Calculations on beta-As2Te3 [R-3m] with HSE06 hybrid DFT yield a calculated band gap of 0.52 eV. Experiment gives As2Te3 (monoclinic, C2/m) a band gap of 1.0 eV (0 K).
With r2SCAN meta-GGA, we obtain for Na2Si3O7 [P-421m] a density of 2.84 g/cm³, an energy above competing phases of 21 meV/atom and a cohesive energy of 5.78 eV/atom.
Calculations on LiNbO3-type LiTaO3 with HSE06 hybrid DFT yield a calculated band gap of 5.38 eV. Experiment gives LiTaO3 (R3c) a band gap of 4.5 eV (UV absorption edge).
Calculations on the (010) surface of ThHfO4 [C2/c] (against: InP) with band alignment (HSE06, as a correction to r2SCAN) (remark: about 0.4 eV less on a face of like energy) yield a limiting barrier from InP by HSE06 at the most stable face of 2.32 eV.
Calculations on NaTaWS4 [Pmmn, no. 59] with HSE06 hybrid DFT yield a calculated band gap of 1.64 eV.
With r2SCAN meta-GGA, we obtain for a neutral platinum monovacancy (VPt) in Pt2In3 [P-3m1, no. 164] (under platinum-rich conditions) a formation energy of 0.21 eV.
With r2SCAN meta-GGA, we obtain for CsZr4O3N3 [P21/m, no. 11] a volume of 16.4 Å³/atom.
Calculations on K2Cu2PtS4 [C2/m, no. 12] with r2SCAN meta-GGA yield a density of 4.89 g/cm³, an energy above competing phases of 78 meV/atom and a cohesive energy of 3.71 eV/atom.
Calculations on Ag23InBAs7S32 [Cm, no. 8] with HSE06 hybrid DFT yield a calculated band gap of 1.15 eV.
Calculations on LiTa6Nb12C15S6 [P-31m, no. 162] with r2SCAN meta-GGA yield an energy above competing phases of 12 meV/atom and a states at Fermi level of 0.12 per eV per atom.
With r2SCAN meta-GGA, we obtain for LiMnPO4 [Cmcm, no. 63] a volume of 10.4 Å³/atom. Experimentally, LiMnPO4 (Pnma) has a volume of 10.81 Å³/atom (diffraction).
Calculations on Ca2ZnSn [Fm-3m, no. 225] with r2SCAN meta-GGA yield a formation energy of -0.55 eV/atom.
Calculations on BaLuHO2 [P4/mmm, no. 123] with r2SCAN meta-GGA yield a volume of 15.4 Å³/atom.
With HSE06+D3, we obtain for WO2(SeO4) [P21/c, no. 14] a net magnetic moment of 0.00 μB/atom.
With r2SCAN+rVV10, we obtain for Ba2InBi2F [P42/mcm, no. 132] a bulk modulus of 35 GPa.
Calculations on HfTi2C2 [R-3m] with r2SCAN meta-GGA yield a bulk modulus of 162 GPa.
Calculations on GdCr7N16 [P-6m2] with r2SCANh (remark: the magnetic order is undecided) yield a net magnetic moment of 0.18 μB/atom.
Calculations on BaCd26S27 [Fm-3m] with r2SCANh yield a volume of 20.6 Å³/atom.
Calculations on PtSeO3 [C2/m, no. 12] with the study of doping limits (r2SCAN+rVV10, against HSE06's band edges) yield a p-type doping limit above the valence-band top of -0.33 eV and a n-type doping limit below the conduction-band bottom of 0.89 eV.
Calculations on ScO(OH) [R-3m, no. 166] with G0W0 from r2SCAN yield a calculated least direct gap by G0W0 with spin-orbit coupling of 7.00 eV and a calculated excess of the least direct gap over the band gap by G0W0 with spin-orbit coupling of 0.11 eV.
With DFT (PBEsol), we obtain for filled skutterudite ThFe4P12 a shear modulus of 149 GPa and a Young's modulus of 350 GPa.
With r2SCAN meta-GGA, we obtain for Cs13LiMgGe16 [P21/c, no. 14] a net magnetic moment of 0.00 μB/atom.
Calculations on ScPd7 [I4/mmm] with r2SCAN meta-GGA yield a volume of 15.3 Å³/atom.
Calculations on ZnSb2O4 [P42/mbc, no. 135] with r2SCAN meta-GGA yield a formation energy of -1.48 eV/atom.